Simulation summary

compound & space group & case & method & volume per atom [A^3/atom] & measured \\
\hline
ordered Ge$_{0.75}$Si$_{0.25}$ & P$\bar{4}$m2, #115 & - & LAK & 23.2 & - \\
shandite Ni$_{3}$Pb$_{2}$S$_{2}$ & - & +1.5% (0001) biaxial strain & PBE & 18.6 & unstrained Ni3Pb2S2 (R-3m): volume = 17.51 Å³/atom (diffraction) \\
L12 scandium trialuminide & - & +0.75% (001) biaxial strain & PBE & 17.5 & - \\
Pt$_{2}$Co$_{2}$GeSi$_{3}$ & Pm, #6 & - & PBEsol & 13.4 & - \\